| Crystal | Space group | Case | Method | Remark | Result | experiment |
|---|---|---|---|---|---|---|
| Si3GeSn2 | Imm2 | - | DFT (PBEsol) | doubtful: the gap is so narrow that the bands may be crossed or inverted | theoretical electronic band gap 0.10 eV | - |
| magnesium cadmium zinc oxide (Mg2CdZn2O5) | R3m | Fe-on-Zn substitution (Fe_Zn) (site 2 of 2), Fe doping level: 25% | DFT (PBEsol) | doubtful: the moment doesn't fit the electron count, so bands are partly filled on this k-mesh | net magnetic moment of the simulation cell (spin only) 4.205 μ_B; largest on-site spin moment 3.632 μ_B | - |
| AsSbI6 | R3 | sheet, 2L | PBE+D3(BJ) | - | mh* (harmonic average over directions) 1.113 m0 | - |
| magnesium cadmium telluride (MgCdTe2) | P-4m2 | neutral Te self-interstitial (Te_i), vs. pure elements, 32 atoms/cell | DFT (PBEsol) | - | energy of formation 1.35 eV | - |
| aluminum tin oxide (Al2SnO5) | Cmcm | - | DFT-LDA | doubtful | mh* (harmonic average over directions) 2.538 m0 | - |
| 3R-MoS2 | R3m | sheet, 3L | PBE+D3(BJ) | - | electron effective mass 0.74 m0 | - |
| In2GaAl2As5 | R3m | - | PBEsol+D3(BJ) | - | mh* (harmonic average over directions) 0.091 m0 | - |
| Rb6PAs | P-6m2 | (11-20) slab, film 12.2 angstroms in thickness | DFT (PBE) | doubtful: the cells may differ in a second way, such as a distortion that only some of them made, so their differences needn't come from the stated change | E_surf 0.15 J/m² | - |
| β-Si3N4 | P63/m | (0001) slab, film 4.4 angstroms in thickness | revPBE+D3(BJ) | doubtful: it includes the strain energy of another functional's geometry | E_surf 3.33 J/m² | Si3N4 (phase not stated): mean surface energy 1.8 J/m² (clean powder) |
| tantalum niobium carbide (Ta2NbC3) | C2/m | - | DFT (PBE) | - | length of lattice vector a 5.484 Å; b-axis lattice constant 9.512 Å; length of lattice vector c 3.167 Å | - |
| copper indium aluminum oxide (Cu2InAlO4) | P-3m1 | (10-10) slab, film 13.3 angstroms in thickness | HSE06 hybrid DFT | - | theoretical Eg^dir 2.200 eV | - |
| cadmium zinc telluride (CdZnTe2) | Pmn21 | (100) slab, film 6.8 angstroms in thickness | DFT (PBE) | - | electron affinity 3.58 eV | - |
| Ge3Si3N8 | C2 | Ga-on-Si substitution (Ga_Si) (site 2 of 2), 1 in every 6 substituted | WC | - | theoretical largest eigenvalue gap in the neighborhood of the Fermi level 2.287 eV; theoretical HOMO-LUMO energy gap ΔEHL 0.000 eV | - |
| FeS | Pnma | - | WC | - | density of states within about 0.2 eV of the Fermi energy 0.648 states/eV per atom | - |
| NaK3TeSeO8 | P3m1 | - | r2SCAN+rVV10 | doubtful | mh* (harmonic average over directions) 3.437 m0 | - |
| GeSiCSn | R3m | (11-20) surface, 7.5 Å film | rSCAN | - | electron affinity 4.41 eV | - |
| α-ThSi2 | - | (110) slab, film 7.2 angstroms in thickness | DFT (PBEsol) | - | density of states within about 0.2 eV of the Fermi energy 0.528 states/eV per atom | - |
| L12 Rh3Hf | - | - | DFT (PBE) | - | volume per atom 15.3 Å³ per atom | volume 14.96 Å³/atom (diffraction) |
| c-BP | - | neutral P vacancy (V_P), 54-atom cell, P-rich growth conditions | PET-OMat-S (machine-learned potential) | - | energy of formation 5.60 eV | - |
| zirconium titanium selenide (ZrTiSe4) | P2/m | - | MACE-MPA-0 (machine-learned potential) | doubtful: it includes the strain energy of another functional's geometry | heat of formation -1.18 eV atom⁻¹ | - |
| lead cadmium telluride (Pb3CdTe4) | R-3m | (11-20) slab, film 4.5 angstroms in thickness | MACE-MPA-0 (machine-learned potential) | - | E_surf 0.10 J/m² | - |
| zincblende AlSb | - | (110) slab, film 8.7 angstroms in thickness | DFT (PBEsol) | - | IP 4.90 eV | ionisation energy 5.22 eV ((110) face) |
| C15 Cu2Mg | - | Zn-on-Cu substitution (Zn_Cu), 1 in every 16 substituted | DFT (PBE) | - | length of lattice vector a 7.063 Å; average distance from the impurity site to the 6 nearest atoms 2.501 Å; volumetric strain based on volume per atom 0.687 % | - |
| TiSi | - | (010) film, about 8 Å thick | DFT (PBE) | - | length of lattice vector a 3.642 Å; b-axis lattice constant 3.800 Å; average nearest-neighbor distance ⟨dNN⟩ 2.633 Å; z_max − z_min of the atomic positions 6.280 Å | - |
| Ti2CSi | Imm2 | (100) slab, film 8.8 angstroms in thickness | DFT-LDA | - | work function 4.09 eV | - |
| tantalum niobium nitride (TaNb4N5) | P-6m2 | neutral Ta-on-Nb antisite (Ta_Nb) (site 1 of 2), 40-atom host supercell | DFT (PBEsol) | - | density of states within about 0.4 eV of the Fermi energy 0.116 states/eV per atom | - |
| Sr | Fm-3m | - | DFT (PBE) | - | length of lattice vector a 6.026 Å; mass per unit volume 2.660 g cm⁻³; average nearest-neighbor distance ⟨dNN⟩ 4.261 Å; Sr–neighbour distance averaged over the 12 closest atoms 4.261 Å | a = 6.084 Å (ccp, 298 K), density 2600 kg/m³ (α, fcc, 293 K) |
| Ga2AlP3 | - | (010) film, about 12 Å thick ({110} on the underlying cubic axes), with N for the outermost P | DFT (PBE) | - | average nearest-neighbor distance ⟨dNN⟩ 2.152 Å; z_max − z_min of the atomic positions 8.684 Å; substituent–host nearest-neighbor distance in the film 1.853 Å | - |
| Pt2SSe3 | P3m1 | I-on-Se substitution (I_Se) (site 3 of 3), I doping level: 8.33% | PBE+rVV10L | - | density of states within about 0.4 eV of the Fermi energy 0.303 states/eV per atom | - |
| niobium carbide (Nb2C) | P-3m1 | N-on-C substitution (N_C), 1 in every 9 substituted | DFT (PBE) | - | length of lattice vector a 3.133 Å; length of lattice vector c 4.975 Å; average distance from the impurity site to the 6 nearest atoms 2.193 Å; volumetric strain based on volume per atom -0.309 % | - |
| magnesium tin lead oxide (Mg4SnPbO8) | F-43m | - | SevenNet-l3i5 (machine-learned potential) | - | volume per atom 12.0 Å³ per atom | - |
| AlB2-type YB2 | - | (11-20) slab, film 11.5 angstroms in thickness | r2SCAN meta-GGA | - | density of states within about 0.2 eV of the Fermi energy 0.347 states/eV per atom | - |